{"compound": "Fr₂TlCeF₆ (francium thallium cerium fluoride)", "space_group": "#225", "method": "r2SCAN+U", "volume [Å3/atom]": 24.4}
{"compound": "Zr₂Te₃ (zirconium telluride)", "space_group": "#15", "method": "r2SCAN+rVV10", "volume [Å3/atom]": 28.1}
{"compound": "Ra₂MgRuO₆ (radium magnesium ruthenium oxide)", "space_group": "#225", "method": "DFT-r2SCAN", "volume [Å3/atom]": 13.7}
{"compound": "Cu₃Cr₂O₈ (copper chromium oxide)", "space_group": "#2", "method": "r2SCAN+U", "volume [Å3/atom]": 11.7}
{"compound": "intermetallic Cs₄CdBi₂", "space_group": "#166", "method": "r2SCAN+rVV10", "volume [Å3/atom]": 56.4}
{"compound": "LiIr3", "space_group": "Imm2", "method": "DFT-r2SCAN", "volume [Å3/atom]": 13.6, "experiment": "volume = 13.57 Å³/atom (diffraction)"}
{"compound": "AgVO3", "space_group": "R-3", "method": "DFT-r2SCAN", "volume [Å3/atom]": 11.9, "experiment": "AgVO3 (C2/c): volume = 14.08 Å³/atom (diffraction)"}
{"compound": "Au₂AgSb (gold silver antimonide)", "space_group": "#26", "method": "DFT-r2SCAN", "volume [Å3/atom]": 20.0}
{"compound": "MgBeB₁₄ (magnesium beryllium boride)", "space_group": "#74", "method": "DFT-r2SCAN", "volume [Å3/atom]": 7.4}
{"compound": "intermetallic SrInAl", "space_group": "#12", "method": "DFT-r2SCAN", "volume [Å3/atom]": 27.4}
{"compound": "Cs₃DyEr₂Te₆ (cesium dysprosium erbium telluride)", "space_group": "#12", "method": "r2SCAN+rVV10", "volume [Å3/atom]": 38.3}
{"compound": "intermetallic Ba₂ZnIn₃", "space_group": "#8", "method": "DFT-r2SCAN", "volume [Å3/atom]": 31.0}
{"compound": "BaGdAuS₃ (barium gadolinium gold sulfide)", "space_group": "#63", "method": "DFT-r2SCAN", "volume [Å3/atom]": 24.6}
{"compound": "InSnO₂F", "space_group": "#99", "method": "r2SCAN+rVV10", "volume [Å3/atom]": 15.2}
{"compound": "Ba₇Bi₂SbO₂", "space_group": "#139", "method": "r2SCAN+rVV10", "volume [Å3/atom]": 34.5}
{"compound": "GdS (gadolinium sulfide)", "space_group": "#225", "method": "DFT-r2SCAN", "volume [Å3/atom]": 21.8}
{"compound": "CoTe₂O₅", "space_group": "#62", "method": "r2SCAN+U", "volume [Å3/atom]": 14.7}
{"compound": "C₃H₉BF₃P", "space_group": "#11", "method": "r2SCAN+rVV10", "volume [Å3/atom]": 8.9, "experiment": "volume = 9.65 Å³/atom (100 K, diffraction)"}
{"compound": "SiBiP", "space_group": "Cc", "method": "r2SCAN+rVV10", "volume [Å3/atom]": 24.9}
{"compound": "HfZr2Rh", "space_group": "P4/mmm", "method": "DFT-r2SCAN", "volume [Å3/atom]": 20.0}
{"compound": "Fr₂NaAlSb₂ (francium sodium aluminum antimonide)", "space_group": "#72", "method": "r2SCAN+rVV10", "volume [Å3/atom]": 37.5}
{"compound": "PdAgZn2", "space_group": "Fm-3m", "method": "DFT-r2SCAN", "volume [Å3/atom]": 14.7}
{"compound": "FrY(SeO₄)₂", "space_group": "#147", "method": "DFT-r2SCAN", "volume [Å3/atom]": 19.8}
{"compound": "C24H46Cl2P2Pd", "space_group": "P-1", "method": "r2SCAN+rVV10", "volume [Å3/atom]": 8.2}